Simulation summary

PBEsol gives SrAl2O4 [P21] a calculated lowest direct band-gap energy E_dir of 4.286 eV. In the lab, it shows an optical gap of 6.5 eV (onset of fundamental absorption in VUV spectra).
r²SCAN predicts that Sc4IrAu [P4/mmm] (on the lattice of Ti4IrAu) (remark: doubtful: a missing or small moment may come from starting with too little spin, or none) has a highest spin magnetic moment among all atomic sites of 0.000 μB.
PBEsol+U predicts that TiO2-II [Pbcn] (-1.2% uniaxial strain along [010]) has a V/N of 10.4 Å^3/atom. When unstrained TiO2 (P42/mnm) is measured, the volume is 10.39 Å³/atom (diffraction).
PBEsol gives Zr2NiZn intermetallic [P4/mmm, tetragonal] a V/N of 16.8 Å^3/atom.